Calculated properties

compound	space group	case	experiment	theory	cell volume per atom [Å³ per atom]
Sc3ZnAl2	P4/mmm	-	-	hybrid DFT (HSE06)	19
PtNi5	P-6m2	-0.75% equibiaxial strain in (0001)	-	DFT (r2SCAN)	12
CdGePSb	I2_12_12_1	-	-	r2SCAN+rVV10	26
KAgTe	P-62m	-	-	DFT-PBEsol	27
NbSe2Br2	C2/m	-	volume = 25.58 Å³/atom (293 K, diffraction)	DFT (LDA)	24
Sr4Te3	R-3m	external pressure of 0.5 GPa	-	PET-OMat-S+D3(BJ) (machine-learned potential)	39
Rb2K2BeAs2	R-3m	-	-	hybrid DFT (HSE06)	37
half-Heusler NbIrGe	-	-	NbIrGe (Pnma): volume = 15.52 Å³/atom (diffraction)	PET-OMat-S (machine-learned potential)	18
Ti4RhPd	P4/mmm	-	-	WC	15
BaLaIn4	P6/mmm	-	-	DFT-PBEsol	30
Cu2GeS2Se	Imm2	+1% equibiaxial strain in (001)	-	r2SCAN+D3(BJ)-ATM	19
N	P63/mmc	at 1.5 GPa	-	rev-vdW-DF2	17